{"compound": "Na6CrF12", "space_group": "P-1", "method": "r2SCAN meta-GGA", "average volume per atom [Å³/atom]": 14}
{"compound": "tetragonal ZnLa2BaO5", "space_group": "I4/mcm, No. 140", "system": "temperature: 300", "method": "Boltzmann equation in PBEsol", "average lattice thermal conductivity at 300 K from the Boltzmann transport equation (PBEsol) [W/m-K]": 2.26, "phonon thermal conductivity κph in the direction where it is lowest, from the Boltzmann equation with the PBEsol functional at 300 K [W/m-K]": 2.17, "ratio of κph in the most conductive direction to that in the least conductive (300 K, Boltzmann equation, PBEsol)": 1.12, "PBEsol-BTE average phonon linewidth normalized by frequency at 300 K [%]": 4.03, "ratio of off-diagonal to total phonon thermal conductivity at 300 K in a PBEsol BTE calculation [%]": 21.13}
{"compound": "LaZnPO", "space_group": "P4/nmm", "method": "r2SCAN+rVV10", "maximum acousto-optic figure of merit M2 for longitudinal waves [10⁻¹⁵ s³/kg]": 7.85, "max. Brillouin FOM (n⁷p²/ρv) [10⁻⁹ m² s/kg]": 448.1, "mean refractive index change per unit pressure [10⁻³ per GPa]": 5.05, "maximum stress-optic coefficient [per TPa]": 13.8}
{"compound": "monoclinic Zn2Ac3Si4", "space_group": "C2/m, No. 12", "system": "element: Zn", "method": "PBEsol, harmonic", "one-dimensional root mean square displacement of zinc atoms at 298 K (PBEsol) [Å]": 0.091}
{"compound": "Ag2CdO4", "space_group": "I41/amd", "method": "r2SCAN meta-GGA", "crystal density [g/cm^3]": 6.47, "energy above the lowest-energy combination of other phases [meV per atom]": 117, "E_coh per atom [eV per atom]": 2.95}
{"compound": "triclinic NiV2O10Se2", "space_group": "P-1, No. 2", "system": "gap: own, wavelength: 496, thickness: 200", "method": "r2SCAN+U with independent particles and r2SCAN+U's gap, where absorption reaches 1 per μm", "remark": "by direct transitions alone, 0.19 eV above the indirect gap", "photon energy at which the absorption coefficient reaches 1 μm⁻¹ [eV]": 2.49}
{"compound": "tetradymite (Bi2Te2S)", "space_group": "R-3m, No. 166", "method": "r2SCAN+D4", "bulk modulus [GPa]": 28}
{"compound": "MgGeTeO6", "space_group": "P312", "method": "HSE06 hybrid DFT", "average volume per atom [Å³/atom]": 11}
{"compound": "monoclinic Sc2OSe2", "space_group": "P2_1/c, No. 14", "method": "HSE06 hybrid DFT", "calculated smallest direct band-gap energy Eg,dir [eV]": 2.26}
{"compound": "tetragonal AlZn2AgTe4", "space_group": "I-42m, No. 121", "method": "AMSET without the carriers' screening of phonons (r2SCAN's bands fitted to HSE06's, with spin-orbit coupling)", "AMSET hole drift mobility at T = 900 K [cm²/Vs]": 22, "maximum p-type power factor at 900 K from AMSET [μW/(cm K²)]": 17.9, "AMSET thermopower at 900 K for 10¹⁹ cm⁻³ hole doping [μV/K]": 427, "peak p-type ZT at 900 K with an assumed lattice thermal conductivity": 0.95, "AMSET hole mobility along the second-best axis at 900 K [cm²/Vs]": 21, "polar optical phonon scattering rate of holes in the pure crystal at 900 K [per ps]": 121.6}
{"compound": "rhombohedral ScGaB2O6", "space_group": "R-3, No. 148", "method": "r2SCAN, from the elastic constants", "compressional wave speed in the polycrystal [km s⁻¹]": 8.89, "transverse elastic wave velocity vt of the polycrystalline material [km s⁻¹]": 4.91, "elastic Debye temperature [K]": 765}
{"compound": "GaTa3O9", "space_group": "Pmma", "method": "HSE06 hybrid DFT", "calculated electronic band gap [eV]": 4.3}
{"compound": "Fe2TiO5", "space_group": "C2/c", "experiment": "volume = 10.43 Å³/atom (diffraction)", "method": "r2SCAN meta-GGA", "average volume per atom [Å³/atom]": 10}
{"compound": "orthorhombic perovskite NbSrO3", "system": "double counting: following, kelvin: 600, wavelength: 633", "method": "r2SCAN+DMFT at 600 K with no U on the anions", "energy gap of the paramagnetic phase in the DMFT optical-response calculation [eV]": 0.0, "DMFT absorption coefficient at 633 nm [per μm]": 19.5}
{"compound": "tetragonal Ga3Ru4Ta", "space_group": "I4/mmm, No. 139", "method": "r2SCAN meta-GGA", "crystal density [g/cm^3]": 11.79, "energy above the lowest-energy combination of other phases [meV per atom]": -9, "E_coh per atom [eV per atom]": 5.70, "total density of states (TDOS) at EF [per eV per atom]": 0.46}
{"compound": "rhombohedral GaY2Te (10-11)", "space_group": "R-3m, No. 166", "method": "r2SCAN meta-GGA", "surface energy per unit area [J/m^2]": 0.6}